monoclinic CdHgS2 (C2, no. 5) (+2.4% biaxial (010) strain at constant perpendicular cell length) was studied in r2SCAN (remark: doubtful), where its mean electronic relative permittivity equals 7.325 and its long-wavelength refractive index (mean over directions) equals 2.707.
Within PBEsol, orthorhombic BaCaMgTe3 (Cmcm, no. 63) (-3% biaxial strain parallel to (100)) (remark: doubtful) is found to have a mean electronic relative permittivity of 7.245 and a long-wavelength refractive index (mean over directions) of 2.692.
Within AK13, Hf2ZrPbO8 (I-4) is found to have a mean electronic relative permittivity of 5.217, a long-wavelength refractive index (mean over directions) of 2.284 and a birefringence (extraordinary less ordinary index) of -0.147.
Within PBEsol, tetragonal Br2F2KRb (I4mm, no. 107) is found to have a mean electronic relative permittivity of 2.853, a long-wavelength refractive index (mean over directions) of 1.689 and a birefringence (extraordinary less ordinary index) of 0.432.
Within r2SCAN, rhombohedral Mg3S8Si2Zn (R-3m, no. 166) is found to have a mean electronic relative permittivity of 5.797 and a long-wavelength refractive index (mean over directions) of 2.408.
rhombohedral Ag2BiCl6Na (R3, no. 146) was studied in PBEsol, where its mean electronic relative permittivity equals 4.152, its long-wavelength refractive index (mean over directions) equals 2.038 and its birefringence (extraordinary less ordinary index) equals -0.053.
tetragonal H2K2Pd (I4/mmm, no. 139) was studied in PBEsol (remark: doubtful), where its mean electronic relative permittivity equals 5.952 and its long-wavelength refractive index (mean over directions) equals 2.440.
Within PBEsol, monoclinic AlGa2P2Sb (Cm, no. 8) (+1% biaxial strain parallel to (100)) (remark: doubtful) is found to have a mean electronic relative permittivity of 11.99 and a long-wavelength refractive index (mean over directions) of 3.463.
Within PBEsol, rhombohedral HgMgS5Zn3 (R3m, no. 160) (remark: doubtful) is found to have a mean electronic relative permittivity of 6.353 and a long-wavelength refractive index (mean over directions) of 2.521.
Within PBEsol, LiSrAs (P63/mmc) (remark: doubtful) is found to have a mean electronic relative permittivity of 9.128 and a long-wavelength refractive index (mean over directions) of 3.021.
tetragonal BeCdSe2 (I-42d, no. 122) was studied in r2SCAN, where its mean electronic relative permittivity equals 6.150, its long-wavelength refractive index (mean over directions) equals 2.480 and its birefringence (extraordinary less ordinary index) equals -0.091.
Within PBEsol, rhombohedral KRb3SeTe (R3m, no. 160) is found to have a mean electronic relative permittivity of 3.479, a long-wavelength refractive index (mean over directions) of 1.865 and a birefringence (extraordinary less ordinary index) of -0.001.
Within PBEsol, Be2HgZnTe4 (P3m1) (remark: doubtful) is found to have a mean electronic relative permittivity of 9.312 and a long-wavelength refractive index (mean over directions) of 3.051.
rhombohedral BaI6KRbSr (R3, no. 146) was studied in r2SCAN+D4, where its mean electronic relative permittivity equals 2.885, its long-wavelength refractive index (mean over directions) equals 1.698 and its birefringence (extraordinary less ordinary index) equals -0.004.
Within r2SCAN+D3(BJ)-ATM, triclinic Al4As5P3Sr6 (P1, no. 1) is found to have a mean electronic relative permittivity of 7.706 and a long-wavelength refractive index (mean over directions) of 2.776.
Within r2SCAN, monoclinic PSbSiZn (Cc, no. 9) (+1.5% biaxial strain parallel to (001)) (remark: doubtful) is found to have a mean electronic relative permittivity of 12.31 and a long-wavelength refractive index (mean over directions) of 3.509.
Within LDA, orthorhombic Al2BaO4 (Ama2, no. 40) is found to have a mean electronic relative permittivity of 3.057 and a long-wavelength refractive index (mean over directions) of 1.748. As measured, Al2BaO4 (P63) has a refractive index of 1.683 (at 589 nm).
Within r2SCAN, Zn2Ge2PAs3 (C2) (remark: doubtful) is found to have a mean electronic relative permittivity of 12.59 and a long-wavelength refractive index (mean over directions) of 3.548.
RbLiCdO2 (P3m1) was studied in r2SCAN+D3(BJ), where its mean electronic relative permittivity equals 3.732 and its long-wavelength refractive index (mean over directions) equals 1.932.
monoclinic Ca5S3SeTe (Cm, no. 8) was studied in r2SCAN+D4, where its mean electronic relative permittivity equals 4.976 and its long-wavelength refractive index (mean over directions) equals 2.231.
Within AM05, hexagonal KO2Sc (P63/mmc, no. 194) is found to have a mean electronic relative permittivity of 3.908, a long-wavelength refractive index (mean over directions) of 1.977 and a birefringence (extraordinary less ordinary index) of -0.181.
Ge3N4 (P31c) was studied in GAM, where its mean electronic relative permittivity equals 4.862, its long-wavelength refractive index (mean over directions) equals 2.205 and its birefringence (extraordinary less ordinary index) equals -0.009. In experiments on Ge3N4 (Fd-3m), the refractive index is 2.4 (Brillouin scattering combined with laser ultrasonics).
Within HLE16, cubic H6KRhSr (F-43m, no. 216) (+1% biaxial strain parallel to (110)) is found to have a mean electronic relative permittivity of 3.177 and a long-wavelength refractive index (mean over directions) of 1.782.
Within r2SCAN, tetragonal C4CdHgN4Se4 (I-4, no. 82) is found to have a mean electronic relative permittivity of 3.568, a long-wavelength refractive index (mean over directions) of 1.889 and a birefringence (extraordinary less ordinary index) of -0.135.
Within r2SCAN, monoclinic CaI4K2 (C2/m, no. 12) is found to have a mean electronic relative permittivity of 3.117 and a long-wavelength refractive index (mean over directions) of 1.766.
Within PBEsol, monoclinic K2RbSc3Te6 (Cm, no. 8) (remark: doubtful) is found to have a mean electronic relative permittivity of 8.491 and a long-wavelength refractive index (mean over directions) of 2.914.
Within r2SCAN+D4, monoclinic AuKRbSb (P21/m, no. 11) (at the lattice parameters of RbKAuAs) (remark: doubtful) is found to have a mean electronic relative permittivity of 7.110 and a long-wavelength refractive index (mean over directions) of 2.666.
triclinic O3S3SbScZn2 (P1, no. 1) was studied in r2SCAN, where its mean electronic relative permittivity equals 6.382 and its long-wavelength refractive index (mean over directions) equals 2.526.
Within r2SCAN, rhombohedral Bi2O6SnSr (R3, no. 146) is found to have a mean electronic relative permittivity of 5.075, a long-wavelength refractive index (mean over directions) of 2.253 and a birefringence (extraordinary less ordinary index) of -0.070.
Rb4Pd2SeS3 (Cm) was studied in r2SCAN, where its mean electronic relative permittivity equals 5.238 and its long-wavelength refractive index (mean over directions) equals 2.289.
Within PBEsol, AcSBr (P4/nmm) is found to have a mean electronic relative permittivity of 5.027, a long-wavelength refractive index (mean over directions) of 2.242 and a birefringence (extraordinary less ordinary index) of -0.096.
Within PBEsol, monoclinic BaMgTe2 (Cm, no. 8) is found to have a mean electronic relative permittivity of 7.789 and a long-wavelength refractive index (mean over directions) of 2.791.